Computed values

KYF4 in No. 166 was studied in mBJ, where its calculated band gap equals 9.18 eV.
Within DFT (PBE), Na2SrSnO4 in No. 187 (under uniaxial strain of +0.8% in the [0001] direction) is found to have a lattice constant a of 4.033 Å, a lattice constant c of 9.446 Å, a density of 3.947 g/cm³, a mean distance to the nearest neighbour of 2.193 Å, a shortest distance from Sn to its first shell of neighbours of 1.958 Å and a longest distance from Sn to its first shell of neighbours of 1.958 Å.
Within DFT (PBE), monoclinic Cr3S4 (remark: not the ground state) is found to have a density of states within about 0.2 eV of the Fermi level of 0.389 states/eV per atom, a spin polarisation near the Fermi level of 11.95 % and a largest spin moment on one atom of 2.908 μB. In experiments on it, the ordered moment is 2.3 μB (monoclinic, for Cr, neutron diffraction).
Within rigid-ion Morse (force field), SnSi3O8 in C2 is found to have a shear modulus (Hill average) of 21.70 GPa and a Young's modulus (Hill average) of 37.76 GPa.
Cd3ZnSeTe3 in No. 160 (P = 1 GPa) was studied in r2SCAN meta-GGA, where its change in volume equals -2.087 %.
A 2D sheet of InGaSeTe (biaxially strained in plane by +1.2%) was studied in PET-MAD-S 1.6 (machine-learned potential), where its energy relative to the unstrained cell equals 2.137 meV/atom and its mean in-plane stress, positive in tension equals 0.781 N/m.
Within DFT (PBEsol), TiTa3NbC5 in No. 160 (under uniaxial strain of -3% in the [0001] direction) is found to have a density of states within about 0.2 eV of the Fermi level of 0.284 states/eV per atom, an energy relative to the unstrained cell of 14.37 meV/atom and a uniaxial stress, positive in tension of -14.13 GPa.
Within MACE-MPA-0 (machine-learned potential), bct Sn in No. 139 (under uniaxial strain of -3.6% in the [100] direction) is found to have a volume of 27.6 Å³/atom. As measured, unstrained Sn (I4/mmm) has a volume of 29.51 Å³/atom (diffraction).